DFT results

Crystal  Symmetry  Method  Formation energy per atom [eV per atom]  lab value
ZnHfRuO6  P-421m  r2SCAN+rVV10  -2.00  -
Mo6AgC  Cm  r2SCAN  0.02  -
GeS2  Fd-3m  r2SCAN  -0.24  GeS2 (P21/c): formation enthalpy -125 kJ/mol (at 298 K, by fluorine bomb calorimetry)
Be3(BO3)(CO3)(OH)  P2_1  HSE06  -2.25  -
VRhOF4  P1  r2SCAN+U  -2.38  -
Pt3P4  P1  r2SCAN+rVV10  -0.66  -
HfNi2BaO6  C2  r2SCAN+U  -2.23  -
NiMn3TaZr  R3m  r2SCAN  -0.15  -
GeTeS  P21/c  r2SCAN+rVV10  -0.21  -
Sr2TaP2  Pnma  r2SCAN  -1.05  -
ScAg2YO4  Pbcm  r2SCAN  -2.48  -
AlPt4Hf  I4/mmm  r2SCAN  -1.14  -
MoNbGaO7  P-1  r2SCAN+rVV10  -2.39  -
Co2B6O12ClF2N  R3  r2SCAN+U+rVV10  -2.06  -
MoInAuS4  P2_1  r2SCAN+rVV10  -0.65  -
Ba2Li2O3  I4/mmm  r2SCAN  -2.22  -
Bi2B9SeS8  P-3m1  r2SCAN+rVV10  -0.38  -
AgGeSiTe4  Pbcm  r2SCAN+rVV10  -0.05  -
SnGe2Sb  P-3m1  r2SCAN+rVV10  0.03  -
Sn7GaNa  P-43m  r2SCAN+rVV10  -0.07  -
Ta3Ir3Sr2Ba4O18  P-3m1  r2SCAN  -2.67  -
Cu2SiO4  I-42m  r2SCAN  -1.62  -
CuLaSiTe4  Pnn2  r2SCAN+rVV10  -0.71  -
Ir3WSi4  R3  r2SCAN  -0.40  -
CrScBa2N4  P-1  r2SCAN  -1.16  -
PbMn2As  P-3m1  r2SCAN  -0.16  -
SnCu4Te4  C2/m  r2SCAN+rVV10  -0.09  -
IrNiMoSi2  P2_1/m  r2SCAN  -0.56  -
Co6SiP2  I4/mmm  r2SCAN+rVV10  -0.32  -
Fe2SnGe  P-3m1  r2SCAN  0.02  -
SrMo2O4  P-1  r2SCAN  -2.33  -
K3TlAg4F16  P422  r2SCAN  -1.86  -